Simulation summary

compound; symmetry; system; method; remark; result; experimental value
tetragonal Rh2CuInB; P4/mmm; -; MACE-MPA-0 (machine-learned potential); -; B_0 176 GPa; -
NiAs-type scandium monotelluride; -; -; DFT-PBEsol; -; lowest optical phonon frequency at Γ (imaginary shown as negative) 119.9 cm⁻¹; -
In6N5P; P31m; -; DFT-r2SCAN; -; "ρ 6.440 g cm⁻³; avg. NN distance r_NN 2.192 Å; lattice parameter along the a axis 6.314 Å; c lattice constant 5.899 Å; first-shell ⟨d⟩ at the In site 2.180 Å"; -
rhombohedral Sb2S2Se; R-3m; -; rev-vdW-DF2; without LO-TO splitting; top zone-centre optical mode 265 cm⁻¹; -
rhombohedral SrLaNO; R3m; -; DFT-PBEsol; doubtful: it relaxed to a cell whose proportions differ from the given one's by over 8%; highest zone-center phonon frequency of the computed cell 461.1 cm⁻¹; -
tetragonal SrMgO2; P4/nmm; in the BaMgO2 lattice; SCAN; -; computed smallest direct gap 3.494 eV; -
Li3Lu3Zn2Ag; P-62m; -; DFT-HSE06; -; "electronic DOS in a window of about ±0.4 eV centered on the Fermi energy 0.614 states/eV per atom; highest zone-center phonon frequency of the computed cell 394.3 cm⁻¹; ΔE_mix vs. P-62m LiLuZn and P-62m LiLuAg -2.763 meV/atom"; -
Sr2Ag2S2Se; C2/m; -; DFT-r2SCAN; -; low-frequency dielectric constant 12.2; -
tetragonal ZrVPb; I4/mmm; in the ZrVSb lattice; SOGGA11; -; electronic DOS in a window of about ±0.2 eV centered on the Fermi energy 0.814 states/eV per atom; -
cubic Ni3SnN; Pm-3m; -; HISS; -; computed bandgap 0.00 eV; -
ZnCdSSe; Pmm2; -; DFT-r2SCAN; -; ΔH_f -0.82 eV atom⁻¹; -
monoclinic In2AlAs2Sb; Cm; -; TPSSh; -; computed bandgap 0.70 eV; -
rhombohedral ordered GaP0.4As0.4Sb0.2; R3m; (10-10)-plane biaxial strain: +0.5%; DFT-HSE06; -; computed bandgap 0.42 eV; -
AlBN2; Cm; +0.5% biaxial strain in the (010) plane; DFT (LDA); -; "strain-induced change in total energy 0.630 meV/atom; mean in-plane stress σ_∥ (positive = tensile) 2.364 GPa"; -
PBiO5; C2/c; -; vdW-DF; -; direction-averaged hole mass m_h (harmonic mean) 2.706 m0; -
rhombohedral In2Al3N3P2; R3m; in the Ga2Al3N3P2 lattice; PET-OMAD-S (machine-learned potential); without LO-TO splitting; top zone-centre optical mode 788 cm⁻¹; -
trigonal MgCo3Mn6O16; P3m1; -; DFT-r2SCAN; not the ground state; "Voigt–Reuss–Hill shear modulus 73.65 GPa; modulus of elasticity (Hill average) 193.5 GPa; highest zone-center phonon frequency of the computed cell 708.5 cm⁻¹; largest local magnetic moment (spin contribution) 2.689 μB; ΔE_mix vs. P63mc Mg2Mn3O8 and P63mc Co2Mn3O8 -5.556 meV/atom; Poisson's ratio (Hill) 0.314"; -
orthorhombic RbLi2F3; Immm; -; DFT-HSE06; -; computed bandgap 9.44 eV; -
tetragonal Y3ScPt4; P4/mmm; -; r²SCAN+SOC; -; ΔH_f -1.25 eV atom⁻¹; -
LiYS2; I41/amd; -; DFT-HSE06; -; cell volume per atom 20.5 Å³ per atom; -
Mg3Mn2HgTe6; P3m1; -; LDA+U; not the ground state; cell volume per atom 32.3 Å³ per atom; -
tetragonal CdGeSe2; P4/mmm; -; SevenNet-0 (machine-learned potential); -; B_0 58 GPa; -
orthorhombic SrCuO2; -; -; PET-MAD-S 1.6 (machine-learned potential); without LO-TO splitting; top zone-centre optical mode 571 cm⁻¹; highest zone-centre phonon 580 cm⁻¹ (single crystal, polarized far-infrared reflectivity fit)
Lu2C3N6; R32; -; r²SCAN+SOC; -; cell volume per atom 15.1 Å³ per atom; volume 15.16 Å³/atom (293 K, diffraction)